C6H9CdCl2N3S (P-1): calculated and measured properties

### Volume
| source | value | notes |
|---|---|---|
| measured | 12.17 Å³/atom | 150 K, diffraction |
| DFT-LDA | 11.03 Å³/atom | calculated |
| HSE06+D3 | 12.19 Å³/atom | calculated |
| rVV10 | 11.92 Å³/atom | calculated |
| r2SCAN+rVV10 | 11.79 Å³/atom | calculated |
| HSE06+D3(BJ) | 11.92 Å³/atom | calculated |
| r2SCAN+D3(BJ) | 11.89 Å³/atom | calculated |
| PET-OMAD-S+D3(BJ) (machine-learned potential) | 11.39 Å³/atom | calculated |
| PET-OMat-S+D3(BJ) (machine-learned potential) | 12.12 Å³/atom | calculated |